Computed values

SevenNet-0 (machine-learned potential) predicts that GaTiO₃ (R3c) has an E_form of -2.33 eV per atom. PBEsol+D3(BJ) gives a sheet of orthorhombic AgF₂ (layer number N = 1) (remark: doubtful: it includes the strain energy of another functional's geometry) an E_form of -0.87 eV per atom. r2SCAN predicts that Ni₆Co₃FeMn₂ (Pmm2) has an electronic DOS in a window of about ±0.4 eV centered on the Fermi energy of 0.669 states/eV per atom, a near-E_F spin polarization of -52.46 % and a max. atomic spin moment m_s of 3.617 μ_B. r²SCAN+SOC gives the (100) surface of TiW2 (C2/m) (7.8 Å film) a computed band gap of 0.00 eV. r2SCAN predicts that Nb substituting for Zr in HfZrN (Pmn21) (1 in 8) has a lattice parameter along the a axis of 3.250 Å, a lattice parameter b of 5.481 Å, a c of 5.236 Å, a mean dopant–neighbour distance over the 3 closest atoms of 2.226 Å and a change in cell volume per atom of -1.177 %. PBEsol predicts that the (110) facet of C (Fd3̄m) (H-terminated 6.3 Å slab) has a VBM depth below vacuum of 3.30 eV. PBE gives Zn₆Cd₃Mg₃Se₄S₈ (Cm) an average electron effective mass of 0.16 m0. PBE gives AlAuS₂ (P6₃/mmc) a lattice parameter along the a axis of 3.576 Å and a c of 14.33 Å. PET-OMAD-S (machine-learned potential) gives W2MoO9 (P-3m1) a mean atomic volume of 13.7 A^3/atom. GW (G₀W₀@PBE) gives SiGeC2 (P-4m2) a computed band gap of 2.21 eV. HSE06 gives O1-CoO2 (P-3m1) a total magnetic moment per atom of 0.33 μ_B/atom. PET-OMAD-S (machine-learned potential) predicts that the (100) facet of AlIn₂As₃ (I4̄m2) (6.3 Å thin film) has a surface formation energy of 0.62 J m-2. PBE predicts that WHfN₂ (P6̄m2) has an E_form of -0.87 eV per atom. LDA gives Ge replacing Sb (Ge_Sb) (site 3 of 5) in Al₃Ga₃AsSb₅ (P1) (site fraction 1/10) a lattice parameter along the a axis of 4.218 Å, a lattice parameter b of 7.285 Å, a c of 11.20 Å, a mean dopant–neighbour distance over the 4 closest atoms of 2.432 Å and a change in cell volume per atom of -2.068 %. PBEsol predicts that SnPbCs₂Cl₆ (P4/mmm) (remark: doubtful: it includes the strain energy of another functional's geometry) has an E_form of -1.50 eV per atom. Experiment gives the (110) surface of InSb (F-43m) an electron affinity of 4.59 eV (single crystal, (110) face, photoelectric threshold minus gap). WC predicts that the (110) surface of zinc-blende InSb (F-43m) (13.7 Å film) has an electron affinity χ of 3.94 eV. PBEsol predicts that the (001) surface of InI (Cmcm) (7.0 Å film) has a mean nearest-neighbour (NN) spacing of 3.206 Å, a distance between the top and bottom atomic planes of the slab of 4.558 Å and a shortest interatomic distance d_min of 3.074 Å. optB88-vdW gives the (100) facet of LiC (Immm) (9.1 Å thin film) (remark: doubtful: it includes the strain energy of another functional's geometry) a surface formation energy of 0.76 J m-2. LDA gives N replacing O (N_O) (next to 2 Nb) in Nb₂TaSrO₆ (Amm2) (site fraction 1/18) (remark: doubtful: the average over energy may be far from the value at the Fermi level itself, and can even change the other way) an electronic DOS in a window of about ±0.4 eV centered on the Fermi energy of 0.334 states/eV per atom. LDA predicts that a sheet of SiSSe (P3m1) (thickness of 2 layers) (remark: doubtful) has a VBM depth below vacuum of 5.91 eV. r2SCAN gives Zn replacing Al (Zn_Al) in AlGaIn₂O₆ (P6̄m2) (site fraction 1/4) a cell spin magnetic moment of 1 μ_B and a max. atomic spin moment m_s of 0.156 μ_B. MACE-MPA-0 (machine-learned potential) gives Rb₃KSeS₄ (R3m) a mean atomic volume of 35.1 A^3/atom. In the lab, CdTe (P63mc) shows a band gap of 1.47 eV (film, UV-Vis absorption). PBE0@PBE gives the (101̄0) facet of wurtzite CdTe (12.1 Å thin film) a computed band gap of 2.52 eV. PBE gives a neutral La interstitial (Laᵢ) in LaMg₄Ba (F4̄3m) (24 atoms per supercell) an electronic DOS in a window of about ±0.4 eV centered on the Fermi energy of 0.834 states/eV per atom.